First-principles data

crystal & space group & case & functional & remark & result & experiment \\
\hline
ScGa2N3 & P3m1 & - & DFT-PBE & - & D_calc 4.924 g/cc; avg. NN distance rNN 2.000 angstrom; length of lattice vector a 3.311 angstrom; c 16.09 angstrom; mean bond length between the Sc site and its 4 nearest neighbours 2.070 angstrom & - \\
MoReSe4 & P-6m2 & at a pressure of 4.5 GPa & r2SCAN+D3(BJ) & - & theoretical VBM–CBM gap 0.00 eV & - \\
zinc-blende InAs & F-43m & +4.5% shear strain between [001] and [110] & PBE+D3(BJ) & without LO-TO splitting & highest phonon wavenumber at q = 0 (without LO–TO splitting) 214 cm-1 & unstrained InAs (F-43m): highest zone-centre phonon 221.8 cm⁻¹ (polycrystal, 295 K, micro-Raman) \\
K2NaCl3 & I4/mmm & -1% biaxial strain in the (001) plane & DFT-r2SCAN & - & hole effective mass (harmonic mean over directions) 1.944 m_0 & - \\
Rh2Sb & Fm-3m & - & optB86b-vdW & - & N(E) within ~0.2 eV of EF 0.426 states/eV per atom; mean magnitude of the group velocity on the Fermi surface 6.917 10⁵ m/s; Hill-averaged shear modulus GH 52.65 GPa; E_Hill 143.2 GPa; C11 250.9 GPa; C12 130.6 GPa & - \\
cubic VC & - & - & LAK & - & theoretical VBM–CBM gap 0.00 eV & band gap 0 eV (NaCl type, a metal, no gap) \\
WNbSe2Te2 & P-6m2 & - & r2SCAN+D3(BJ) & - & N(E) within ~0.2 eV of EF 0.693 states/eV per atom & - \\
Sc4AlN5 & C2/m & - & PET-OMat-S (machine-learned potential) & - & B0 199 GPa & - \\
Hf3Nb2C5 & R-3m & - & DFT (LDA) & - & V/N 11.5 Å3/atom & - \\
MnS2 & Pa-3 & with the lattice vectors of MnSe2 & DFT-PBEsol & - & near-EF spin polarization -18.55 %; max. atomic spin moment ms 2.859 Bohr magnetons & unstrained MnS2 (pyrite, Pa-3): ordered moment 5 μB (for Mn) \\
SrPbGe2O6 & P4/mmm & uniaxial strain ε = +0.75% along [001] & DFT-r2SCAN & - & V/N 11.2 Å3/atom & - \\
InAlO3 & R-3c & - & HSE06@PBE & - & theoretical direct band gap 3.790 eV & - \\
Cu & Fm-3m & - & DFT-PBE & - & N(E) within ~0.2 eV of EF 0.294 states/eV per atom; mean magnitude of the group velocity on the Fermi surface 11.05 10⁵ m/s & - \\
HfZrNb4N6 & C2/m & - & DFT-PBEsol & - & mean bond length between the Nb site and its 6 nearest neighbours 2.229 angstrom & - \\
WS2 & P6_3/mmc & biaxial ε∥ = -2%, (0001) plane & PET-OMat-S+D3(BJ) (machine-learned potential) & without LO-TO splitting & highest phonon wavenumber at q = 0 (without LO–TO splitting) 446 cm-1 & WS2 (P63/mmc): highest zone-centre phonon 438 cm⁻¹ (at 300 K, by infrared reflectance, on a pressed pellet) \\
Al2SeS & P-6m2 & on the lattice of Ga2SeS & optB88-vdW & - & theoretical VBM–CBM gap 1.09 eV & - \\
MgZnO2 & Pm & +2% biaxial strain in the (010) plane & DFT-PBE & - & hole effective mass (harmonic mean over directions) 0.904 m_0; E(ε) − E(0) 5.198 meV/atom; direction-averaged in-plane stress σip (positive for tension) 3.389 GPa & - \\
CaPd2Ge2 & I4/mmm & - & SCAN & doubtful: it includes the strain energy of another functional's geometry & formation energy from the elements -0.80 eV/atom & - \\
Si2CGe & P3m1 & biaxial ε∥ = -1%, (10-10) plane & DFT-PBE & - & c 5.920 angstrom; D_calc 3.796 g/cc; avg. NN distance rNN 2.042 angstrom; shortest bond length from Si to its first coordination sphere 1.913 angstrom; maximum first-shell Si–neighbour separation r_max 2.081 angstrom; strain component in the direction normal to (10-10) 1.017 % & - \\
WMoSi4 & Cmme & - & TPSS & - & V/N 13.4 Å3/atom & - \\
AgAu2 & Immm & -1.5% biaxial strain in the (001) plane & EAM (force field) & without LO-TO splitting & highest phonon wavenumber at q = 0 (without LO–TO splitting) 144 cm-1 & - \\
Mg2Zn3O5 & Cm & biaxial ε∥ = +2.4%, (001) plane & DFT-PBEsol & - & hole effective mass (harmonic mean over directions) 0.782 m_0; E(ε) − E(0) 5.457 meV/atom; direction-averaged in-plane stress σip (positive for tension) 3.065 GPa & - \\
Mo4S4SeTe3 & Cm & biaxial ε∥ = -1.6%, (100) plane & PBE+D3(BJ) & - & V/N 19.6 Å3/atom & - \\
LiI & Fm-3m & at a pressure of 3 GPa & DFT-r2SCAN & - & V/N 24.2 Å3/atom & LiI (Fm-3m) at ambient pressure: volume 27.00 Å³/atom (diffraction) \\
BiCu3S3 & R-3 & biaxial ε∥ = -0.8%, (0001) plane & DFT-PBEsol & - & strain component in the direction normal to (0001) 0.706 % & - \\
SnSiSb2 & R3m & - & PBE+D3(BJ) & - & formation energy from the elements 0.26 eV/atom & - \\
PbSi2 & C2/m & -1.6% biaxial strain in the (001) plane & DFT-PBE & - & length of lattice vector a 13.65 angstrom; unit-cell edge length b 4.125 angstrom; c 6.105 angstrom; D_calc 5.607 g/cc; avg. NN distance rNN 2.452 angstrom; shortest bond length from Pb to its first coordination sphere 2.670 angstrom & - \\
SrRuO3 & I4/mcm & - & DFT-HSE06 & - & magnetic moment 0.40 μ_B/atom & SrRuO3 (orthorhombic distorted perovskite (GdFeO3 type), Pnma): saturation moment per atom 0.28 μB (high-field magnetization) \\
Sr2RuSnO6 & P4/mcc & - & DFT (LDA) & - & magnetic moment 0.08 μ_B/atom & - \\
ScGaAl2N4 & P3m1 & - & PET-OMAD-S (machine-learned potential) & - & C44 60.41 GPa; νH 0.310; longitudinal wave velocity of the polycrystalline aggregate 8.294 km s⁻¹; isotropic aggregate VS 4.351 km s⁻¹; θD^el 640.1 K & - \\
Pb8S3Se5 & Pmmm & - & MACE-MPA-0 (machine-learned potential) & - & V/N 29.2 Å3/atom & - \\
Ag3Pd3GaSb & R3m & - & PET-OMat-S (machine-learned potential) & - & V/N 17.3 Å3/atom & - \\